Simulation summary

According to anisotropic Eliashberg theory in PBEsol, La2Cu in Pnma has a superconducting temperature by anisotropic Eliashberg theory of 4.1 K.

According to anisotropic Eliashberg theory in PBEsol, epsilon-NiIn has a superconducting temperature by anisotropic Eliashberg theory of 0.0 K.

According to anisotropic Eliashberg theory in PBEsol, AuCu3-type YbSn3 has a superconducting temperature by anisotropic Eliashberg theory of 0.0 K.

According to anisotropic Eliashberg theory in PBEsol, the Hf-Pt-Zn compound HfPtZn in #63 has a superconducting temperature by anisotropic Eliashberg theory of 1.9 K.

According to anisotropic Eliashberg theory in PBEsol, Li2BeGe in P63/mmc has a superconducting temperature by anisotropic Eliashberg theory of 0.0 K.

At the anisotropic Eliashberg theory in PBEsol level, LaLuCd2 in Fm-3m shows a superconducting temperature by anisotropic Eliashberg theory of 2.7 K.

At the anisotropic Eliashberg theory in PBEsol level, LuScS2 in I41/amd shows a superconducting temperature by anisotropic Eliashberg theory of 6.9 K.

According to anisotropic Eliashberg theory in PBEsol, lanthanum nitride (La4N3) in #221 has a superconducting temperature by anisotropic Eliashberg theory of 4.1 K.

According to anisotropic Eliashberg theory in PBEsol, Ti4GaN2H in #156 has a superconducting temperature by anisotropic Eliashberg theory of 0.0 K.

According to anisotropic Eliashberg theory in PBEsol, NaAl2Si2 in P-3m1 has a superconducting temperature by anisotropic Eliashberg theory of 0.6 K.

According to anisotropic Eliashberg theory in PBEsol, the Ti-Os-Rh compound Ti2OsRh in #225 has a superconducting temperature by anisotropic Eliashberg theory of 4.2 K.

According to anisotropic Eliashberg theory in PBEsol, the Sr-La-Ni compound Sr2LaNi in #63 has a superconducting temperature by anisotropic Eliashberg theory of 0.5 K.

At the anisotropic Eliashberg theory in PBEsol level, Sr2C6P in #164 shows a superconducting temperature by anisotropic Eliashberg theory of 0.0 K.

According to anisotropic Eliashberg theory in PBEsol, LiPdTl2 in Fm-3m has a superconducting temperature by anisotropic Eliashberg theory of 1.0 K.

According to anisotropic Eliashberg theory in PBEsol, silver selenide (AgSe2) in #205 has a superconducting temperature by anisotropic Eliashberg theory of 2.6 K.

At the anisotropic Eliashberg theory in PBEsol level, Li2HgAl in F-43m shows a superconducting temperature by anisotropic Eliashberg theory of 0.0 K.

According to anisotropic Eliashberg theory in PBEsol, the Ba-Pt-Ag compound BaPtAg3 in #107 has a superconducting temperature by anisotropic Eliashberg theory of 0.0 K.

At the anisotropic Eliashberg theory in PBEsol level, ScNb2As in Cmcm shows a superconducting temperature by anisotropic Eliashberg theory of 0.0 K.

According to anisotropic Eliashberg theory in PBEsol, the Re-Tc-Zn compound ReTcZn in #164 has a superconducting temperature by anisotropic Eliashberg theory of 2.1 K.

According to anisotropic Eliashberg theory in PBEsol, Y3Sc6Tl2PbC3 in #123 has a superconducting temperature by anisotropic Eliashberg theory of 0.0 K.

According to anisotropic Eliashberg theory in PBEsol, the Ti-Re-Tc compound TiReTc2 in #225 has a superconducting temperature by anisotropic Eliashberg theory of 8.9 K.

At the anisotropic Eliashberg theory in PBEsol level, lithium niobium nitride (LiNb2N3) in #71 shows a superconducting temperature by anisotropic Eliashberg theory of 25.6 K.

At the anisotropic Eliashberg theory in PBEsol level, scandium rhodium carbide (Sc2Rh6C) in #225 shows a superconducting temperature by anisotropic Eliashberg theory of 0.0 K.

According to anisotropic Eliashberg theory in PBEsol, the Y-Rh-Ag compound Y2RhAg in #123 has a superconducting temperature by anisotropic Eliashberg theory of 0.0 K.

According to anisotropic Eliashberg theory in PBEsol, Sr3Al4Si2 in P-3m1 has a superconducting temperature by anisotropic Eliashberg theory of 2.2 K.

At the anisotropic Eliashberg theory in PBEsol level, barium copper sulfide (BaCuS2) in #129 shows a superconducting temperature by anisotropic Eliashberg theory of 0.1 K.

According to anisotropic Eliashberg theory in PBEsol, the Li-Pd-Ga compound LiPdGa2 in #225 has a superconducting temperature by anisotropic Eliashberg theory of 0.4 K.

At the anisotropic Eliashberg theory in PBEsol level, LaZnGeO in P4/nmm shows a superconducting temperature by anisotropic Eliashberg theory of 1.9 K.

At the anisotropic Eliashberg theory in PBEsol level, gold thallium antimonide (Au2TlSb) in #187 shows a superconducting temperature by anisotropic Eliashberg theory of 0.7 K.

According to anisotropic Eliashberg theory in PBEsol, ScGe2 in Cmcm has a superconducting temperature by anisotropic Eliashberg theory of 0.6 K. When ScGe2 (Cmcm) is measured, the superconducting temperature is 1.3 K.

According to anisotropic Eliashberg theory in PBEsol, HfTi2 in P6/mmm has a superconducting temperature by anisotropic Eliashberg theory of 1.1 K.

At the anisotropic Eliashberg theory in PBEsol level, ordered Ba0.5Ca0.5 in #221 shows a superconducting temperature by anisotropic Eliashberg theory of 0.1 K.